cubic BaSnO3 (Pm-3m) | PBEsol | V/N 14.0 A^3/atom [measured: volume 13.87 Å³/atom (diffraction)]
IrO2 (P42/mnm) | PET-OMat-S (machine-learned potential) | V/N 11.0 A^3/atom [measured: volume 10.68 Å³/atom (diffraction)]
La3Ag2NiGa2Sn (Amm2) | PBEsol | V/N 22.3 A^3/atom
MgAu2AgAl2 (P-3m1, #164) | PET-OMat-S (machine-learned potential) | V/N 17.2 A^3/atom
Zr3Sn (Pm-3m, #221) | rMS-RPBEl | V/N 22.2 A^3/atom [measured: Zr3Sn (Pm-3n): volume 22.31 Å³/atom (diffraction)]
Y2SbTe (P4/mmm, #123) | PBEsol | V/N 28.3 A^3/atom
CuSi2P3 (Cm) | r2SCAN+D4 | V/N 17.7 A^3/atom
Hf4Zr3Ti3CuRh (R3m, #160) | PET-OMAD-S (machine-learned potential) | V/N 19.0 A^3/atom
La6C2BiSb (Fm-3m) | r2SCAN+SOC | V/N 28.2 A^3/atom
CoAgAl2 (Cmme) | PBEsol | V/N 13.6 A^3/atom
Pb3STeSe (C2) | r²SCAN | V/N 30.3 A^3/atom
cubic perovskite strontium ferrate(IV) (Pm-3m, #221) | HSE06 | V/N 11.3 A^3/atom
MoW3Pt8 (Immm, #71) | PET-OMat-S (machine-learned potential) | V/N 15.6 A^3/atom
KNaMoO2F4 (P4/nmm) | r²SCAN | V/N 16.4 A^3/atom
Ni3Sn2Sb (Cmcm) | r2SCAN+rVV10 | V/N 16.8 A^3/atom
La4Zn4Al3In (Pm) | r²SCAN | V/N 23.7 A^3/atom
Ta4Pt2CoNiCu4Al4 (I-42m) | SG4 | V/N 14.0 A^3/atom
Ti4GaSn (P-6m2, #187) | PET-OMAD-S (machine-learned potential) | V/N 16.7 A^3/atom
Si3Te4 (C2/m, #12) | SevenNet-l3i5 (machine-learned potential) | V/N 27.1 A^3/atom
MgCu3O4 (Pm-3m, #221) | PBEsol | V/N 9.1 A^3/atom
ZnHg3S4 (P63mc, #186) | Stillinger-Weber (force field) | V/N 23.7 A^3/atom
La7Bi3N2 (Cmmm) | r²SCAN | V/N 28.1 A^3/atom
SnSTe (P21/m) | r2SCAN+rVV10 | V/N 28.2 A^3/atom
Cs3KSc4Te8 (Imm2) | r²SCAN | V/N 35.5 A^3/atom
Ca2CdCuO4 (Cmmm) | PBEsol | V/N 12.7 A^3/atom
In2AlN2As (Imm2, #44) | PBEsol | V/N 17.1 A^3/atom
Ag3Al4 (R-3m, #166) | PET-MAD-S 1.6 (machine-learned potential) | V/N 16.5 A^3/atom
YZrZn2 (P4/mmm) | PBEsol | V/N 19.7 A^3/atom
Hf5Nb4C6 (P1, #1) | PBEsol | V/N 13.6 A^3/atom
Ta3TiVC5 (I4mm, #107) | PBEsol | V/N 10.4 A^3/atom
Sc3Zr2Co2 (C2/m, #12) | r²SCAN | V/N 19.5 A^3/atom
yttrium tantalate (YTaO4) (I41/amd, #141) | PBEsol | V/N 14.5 A^3/atom [measured: YTaO4 (P2/c): volume 12.22 Å³/atom (diffraction)]